| compound | symmetry | case | theory | remark | result | lab value |
|---|---|---|---|---|---|---|
| ordered HgSe0.25Te0.75 | #8 | - | GGA-PBE | - | volume 35.4 Å³/atom | - |
| ordered W0.5Mo0.5SeTe | #187 | S_Se, 1 in 8 | DFT-LDA | doubtful: it includes the strain energy of another functional's geometry | substitution energy -0.56 eV | - |
| CdCl2 | Pnnm | (001) surface, 5.8 Å film | r²SCAN | - | surface energy 0.40 J/m2 | - |
| Cs2PtC2 | #164 | - | MACE-MPA-0 (machine-learned potential) | - | volume 30.1 Å³/atom | volume 28.71 Å³/atom (diffraction) |
| Sn3PtS8 | #166 | - | HSE06@PBE | - | calculated band gap 1.79 eV | - |
| LaSO | #64 | (110) surface, 8.0 Å film | PBEsol+D3(BJ) | - | ionization energy 3.82 eV | - |
| Ba2CaMoO6 | #87 | - | DFT-LDA | - | calculated widest gap near the Fermi level 2.253 eV; calculated gap between filled and empty levels 2.253 eV | - |
| ordered In0.5Ga0.5N | #156 | neutral v_In (site 1 of 3), 36-atom cell | r²SCAN | - | net spin moment of the cell 3 μB; largest spin moment on one atom 0.519 μB | - |
| Ga3PAs2 | #156 | (11-20) surface, 5.9 Å film | GGA-PBE | - | calculated smallest direct gap 0.729 eV | - |
| Cd2AsI | #156 | sheet, 3 layers | PBE+D3(BJ) | doubtful | work function 4.29 eV | - |
| Sr2SnS4 | Ama2 | neutral Sn vacancy, 28-atom cell, from the pure elements | DFT-LDA | doubtful: it includes the strain energy of another functional's geometry | formation energy 3.77 eV | - |
| indium oxychloride | #59 | - | HSE | - | calculated band gap 3.86 eV | - |
| Ag2HgSiTe4 | #121 | (100) surface, 9.4 Å film | r²SCAN | - | mean distance to the nearest neighbour 2.605 Å; distance between the film's outermost nuclei 9.702 Å; shortest distance between two atoms 2.468 Å | - |
| indium(III) phosphide | - | (110) surface, 12.6 Å film | PBE+D3(BJ) | doubtful: it includes the strain energy of another functional's geometry | surface energy 0.80 J/m2 | surface energy 0.86 J/m² ((110) face, fracture surface energy) |
| Ta3CP2 | #155 | - | GGA-PBE | - | energy of mixing from TaP and TaC in the P-6m2 structure 178.7 meV/atom; shear modulus (Hill average) 106.3 GPa; Young's modulus (Hill average) 274.7 GPa; highest zone-centre vibration of the computed cell 413.1 cm⁻¹ | - |
| frohbergite (iron ditelluride) | - | (001) surface, 7.8 Å film | GGA-PBE | doubtful | mean distance to the nearest neighbour 2.448 Å; distance between the film's outermost nuclei 5.935 Å; shortest distance between two atoms 2.409 Å | - |
| ordered Al0.5In0.5 | #166 | Zn_In, 1 in 16 | GGA-PBEsol | doubtful: the k-mesh, or the interpolation on it, may be too coarse | density of states within about 0.4 eV of the Fermi level 0.353 states/eV per atom | - |
| CoNi3Si8 | #12 | neutral v_Ni (site 1 of 2), 36-atom cell, from the pure elements | r²SCAN | - | formation energy 2.81 eV | - |
| In6AsSb5 | #156 | - | GGA-PBEsol | - | formation energy -0.08 eV/atom | - |
| ordered PbSe0.75Te0.25 | #12 | (100) surface, 7.1 Å film | GGA-PBEsol | - | ionization energy 5.16 eV | - |
| ordered Na6ZnSe0.5S3.5 | #156 | - | DFT-LDA | doubtful: it includes the strain energy of another functional's geometry | formation energy -1.12 eV/atom | - |
| ordered Sc0.5In0.5N | - | (110) film, about 9 Å thick ({100} on the underlying cubic axes), with Y for the outermost Sc | GGA-PBE | - | work function 3.27 eV | - |
| K2PdBr3Cl | #38 | - | DFT-LDA | doubtful: it includes the strain energy of another functional's geometry | energy of mixing from K2PdBr4 and K2PdCl4 in the P4/mmm structure 0.636 meV/atom | - |
| RuIn3 | P42/mnm | (001) surface, 3.6 Å film | GGA-PBE | - | ionization energy 4.05 eV | - |